DFT results

Crystal, Space group, observed, Method, Atomic volume [Å^3/atom]
Ba2Cu2In, Cmmm, -, r2SCAN, 29.8
orthorhombic Ga3MnSc2, Fmmm, -, r2SCAN, 17.5
monoclinic BiLa3Ru, Pm, -, r2SCAN+rVV10, 30.8
tetragonal Ba2CaGe3Pd4, P-4m2, -, r2SCAN, 22.2
vaterite CCaO3, C2/c, volume 12.03 Å³/atom (diffraction), r2SCAN, 12.5
orthorhombic Ge2MnTi, Pbam, -, r2SCAN, 14.8
tetragonal Mo4V5Zn, P4/mmm, -, r2SCAN, 14.2
orthorhombic GeNiTe, Pmn2_1, -, r2SCAN, 19.1
rhombohedral HgI2Y2, R-3m, -, r2SCAN+rVV10, 32.9
tetragonal NaP2Ru2, I4/mmm, -, r2SCAN, 15.5
orthorhombic La10NiSb5, Pmc2_1, -, r2SCAN+rVV10, 31.6
monoclinic Co2LaZn2, C2/m, -, r2SCAN, 18.4
orthorhombic C2GeHf4, Cmcm, -, r2SCAN, 15.6
NiCuZn2, Pmmn, -, r2SCAN, 12.0
monoclinic GeNi2Y2, C2/c, -, r2SCAN, 18.1
hexagonal AgGeTm, P-62m, -, r2SCAN, 19.9